AlGaSb2 in Pm, +0.8% uniaxial strain parallel to [010] by GGA-PBEsol -> electron band mass 0.03 m_0
TaSiAs in P4/nmm by r²SCAN -> mean atomic volume 16 Å³ per atom [observed: volume 16.03 Å³/atom (diffraction)]
PbTe (lead telluride) in P63/mmc by GGA-PBEsol -> mean atomic volume 41 Å³ per atom [observed: PbTe (Fm-3m): volume 33.36 Å³/atom (120 K, diffraction)]
ZnAl3 in Pm-3m by GGA-PBEsol -> DOS within ~0.2 eV of E_F 0.364 states/eV per atom, average v_F 14.45 10⁵ m/s
Al6ZnHg in P4/mmm, biaxial ε_∥ = -2.4%, (110) plane by GGA-PBEsol -> DOS within ~0.2 eV of E_F 0.370 states/eV per atom, avg. in-plane stress (+ = tension) -2.696 GPa
In8P3As5 in Pm, +2% biaxial strain in the (001) plane, other dimensions held by r²SCAN -> calculated band gap 0.2 eV
Au2WS4 in P-42m, +3% uniaxial strain along [110], other dimensions held by PBE+D3(BJ) (remark: doubtful) -> static dielectric constant 7
Hg2SeS in P-4m2, fixed Cd2SeS cell by r²SCAN+rVV10 -> calculated band gap 0.0 eV
anti-La2O3-type Mg3Sb2 by SevenNet-0 (machine-learned potential) -> mean atomic volume 27 Å³ per atom [observed: volume 26.18 Å³/atom (diffraction)]
NbAs (niobium arsenide) in I41md by GGA-PBE -> mean atomic volume 18 Å³ per atom [observed: volume 17.39 Å³/atom (diffraction)]
WTiHf2O8 in Pmmm, +1.6% uniaxial strain parallel to [100] by GGA-PBEsol -> magnetic moment 0.1 Bohr magnetons per atom
InAlO3 in R3c by MACE-MPA-0 (machine-learned potential) -> isotropic shear modulus μ (Hill approximation) 91.25 GPa, VRH-averaged elastic modulus E 231.6 GPa, elastic constant C11 344.3 GPa, elastic constant C12 148.2 GPa, elastic constant C13 84.69 GPa, elastic constant C33 231.4 GPa
LiH4CoO4 in P-1 by HSE -> calculated band gap 4.4 eV
Ni2LuLaO6 in Imm2, AFM stacking of FM (110) layers by SCAN (remark: doubtful: it includes the strain energy of another functional's geometry) -> total energy relative to the FM-initialised calculation 319.3 meV per Ni atom
Ti2ZrHfO8 in Pm, +2% uniaxial strain parallel to [001] by GGA-PBEsol (remark: doubtful) -> hole effective mass (harmonic mean over directions) 2.774 m_0
Mn3Fe in Pm-3m by PET-OMat-S (machine-learned potential) (remark: without LO-TO splitting) -> maximum zone-center phonon frequency (no LO-TO splitting) 292 cm⁻¹
PbGeCS in P3m1, -1.5% biaxial strain in the (0001) plane by PBE+D3 -> strain energy per atom 7.028 meV atom⁻¹, avg. in-plane stress (+ = tension) -3.665 GPa
InHg2As in P63/mmc, at p = 2 GPa by r²SCAN (remark: doubtful) -> DOS within ~0.2 eV of E_F 0.208 states/eV per atom
SiGe in P-3m1 by PET-OMAD-S (machine-learned potential) -> bulk elastic modulus 76 GPa
InAlN2 in P3m1 by GGA-PBE -> hole effective mass (harmonic mean over directions) 0.490 m_0
Pd2NiF6 in Cmce by r²SCAN -> magnetic moment 0.2 Bohr magnetons per atom
W3Ru in P2/m by WC -> DOS within ~0.2 eV of E_F 0.878 states/eV per atom, average v_F 4.420 10⁵ m/s
cubic SrTiO3 in Pm-3m, +1% biaxial strain in the (001) plane by PET-MAD-S 1.6 (machine-learned potential) -> strain energy per atom 2.629 meV atom⁻¹, avg. in-plane stress (+ = tension) 3.494 GPa
C14 Fe2Ti by r²SCAN (remark: doubtful: it includes the strain energy of another functional's geometry) -> formation energy from the elements -0.1 eV/atom [observed: formation enthalpy -81.6 kJ/mol, or -0.2819 eV/atom (298 K, solution calorimetry in liquid Al)]
HfTaC2 in P-3m1 by GGA-PBE -> DOS within ~0.2 eV of E_F 0.290 states/eV per atom, average v_F 5.967 10⁵ m/s, intraband plasma frequency ω_p (isotropic average) 4.897 eV, intraband plasma energy for polarisation parallel to the basal plane 4.916 eV, bare c-axis plasma frequency ω_p,c 4.859 eV, direction-averaged ρλ 13.06 10⁻¹⁶ Ω m²
AlBNP in P-6m2, +0.75% biaxial strain in the (0001) plane by PBE+D3 -> strain energy per atom 2.866 meV atom⁻¹, avg. in-plane stress (+ = tension) 4.095 GPa
M-yttrium tantalate in C2/c by GGA-PBEsol -> formation energy from the elements -3.4 eV/atom [observed: formation enthalpy -2067 kJ/mol (powder, 298 K, oxide melt solution calorimetry)]
Zr3HfO8 in Immm by GGA-PBE -> lattice parameter a 6.515 angstrom, b 6.920 angstrom, lattice parameter c 6.928 angstrom, ρ_calc 6.168 g/cc, average nearest-neighbor distance ⟨d_NN⟩ 2.109 angstrom
SiSn in P63mc, +1% uniaxial strain parallel to [1-100] by B3PW91 -> calculated lowest direct band-gap energy E_dir 1.092 eV
ZnCdSe2 in Cm, biaxial ε_∥ = -0.8%, (001) plane by GGA-PBEsol -> mean atomic volume 25 Å³ per atom
In3PdNi2 in Cmmm by GGA-PBEsol -> mean atomic volume 18 Å³ per atom
MoReTe4 in P-6m2, at 2 GPa by GGA-PBE -> DOS within ~0.2 eV of E_F 0.651 states/eV per atom